First-principles data

Compound & Symmetry & System & measured & Theory & Result \\
\hline
Ca₂BeI₄Br₂ & Cm, #8 & - & - & r2SCAN+rVV10 & mass per unit volume 3.98 g/cm^3; atomization energy per atom 3.42 eV per atom \\
florenskyite (TiFeP) & - & - & - & PBE & mass per unit volume 6.08 g/cm^3; energy relative to competing phases -103 meV atom⁻¹; atomization energy per atom 5.64 eV per atom; DOS at the Fermi level 0.91 per eV per atom \\
NaLi2Bi3 & P-3m1 & - & - & r²SCAN & magnetic moment 0.00 μ_B/atom \\
ThBiPo & P4/nmm, #129 & - & - & PBEsol & logarithmically averaged phonon energy ħω_log 8.9 meV; product λ⟨ω²⟩ of EPC constant and mean square phonon frequency 28 meV² \\
Be₃WN₄ & P4̄3m, #215 & - & - & r²SCAN & formation enthalpy -0.95 eV per atom \\
Li2MgBiH & Immm & - & - & optB86b-vdW & magnetic moment 0.00 μ_B/atom \\
LiAsP₂O₇ & P1, #1 & - & - & r²SCAN & magnetic moment 0.00 μ_B/atom \\
InTeI & Pmn21 & - & - & r2SCAN+rVV10 & m*_DOS,e 0.26 m_0; electron effective mass in the lightest direction 0.22 m_0; heaviest principal electron mass 0.33 m_0; energy of the next band above the CBM at the same k-point, relative to the CBM 0.54 eV; DOS effective mass m_d* for holes 2.02 m_0; lowest hole effective mass in any crystal direction 0.59 m_0 \\
TlBaScBr₆ & P2₁, #4 & - & - & HSE06 & calculated smallest valence-to-conduction band separation at the same k-point 4.27 eV \\
Sr₃MnN₃ & P6₃/m, #176 & - & - & r²SCAN & formation enthalpy -0.88 eV per atom \\
BaBr₂O₄ & C2/m, #12 & - & - & HSE06 & calculated electronic band gap 3.58 eV \\
NaLi₃Ba₂As₃ & P6̄2m, #189 & - & - & r2SCAN+rVV10 & formation enthalpy -0.88 eV per atom \\
Ta₃VRu₂ & Cmmm, #65 & - & - & r2SCAN+rVV10 & formation enthalpy -0.39 eV per atom \\
half-Heusler ZrIrSb & - & - & - & r2SCAN, of the electrons alone & index of refraction 3.831; n_max − n_min 0.000 \\
In4Te4SeS & Pc & - & - & HSE06 & calculated electronic band gap 1.80 eV \\
YScIr & Pnma, #62 & - & - & r²SCAN & formation enthalpy -0.85 eV per atom \\
lithium calcium silicate & Cm, #8 & - & - & r²SCAN & ε_∞ 2.84; lowest zone-center optical phonon frequency 77 cm-1; highest optical phonon frequency for q → 0 including the nonanalytic term 1025 cm-1; mean infrared-active phonon frequency 154 cm-1 \\
Mg₂CuAsS & P3m1, #156 & - & - & r²SCAN & formation enthalpy -0.88 eV per atom \\
strontium nitride iodide & R3̄m, #166 & - & - & r2SCAN+rVV10 & m*_DOS,e 1.24 m_0; electron effective mass in the lightest direction 0.48 m_0; heaviest principal electron mass 0.57 m_0; energy of the next band above the CBM at the same k-point, relative to the CBM 1.33 eV; DOS effective mass m_d* for holes 23.04 m_0; lowest hole effective mass in any crystal direction 7.50 m_0 \\
K₂Ba₂Pt & P6₃/mmc, #194 & - & - & r²SCAN & calculated electronic band gap 0.00 eV \\
KMgP & P4/nmm, #129 & - & - & r2SCAN+rVV10 & mass per unit volume 2.13 g/cm^3; energy relative to competing phases -173 meV atom⁻¹; atomization energy per atom 2.92 eV per atom \\
VH2 & I4/mmm & - & VH2 (Fm-3m): volume 6.49 Å³/atom (diffraction) & r2SCAN+rVV10 & average volume per atom 6.5 Å3/atom \\
LiBeP & F-43m & - & - & r2SCAN+rVV10 & calculated electronic band gap 1.46 eV \\
CaLuRh₄ & F4̄3m, #216 & wavelength: 633, thickness: 10 & - & PBEsol & metric chroma (C*) 7; planar-surface α_s 31 %; T_vis (daylight, 10 nm thick film) 23 %; hyperbolic window width ΔE 0.00 eV; ΔR between polarizations at 633 nm 0 points; mean absorption cross section per unit volume of a small sphere in water at wavelengths from 400 to 700 nm 15.4 μm² per μm³ \\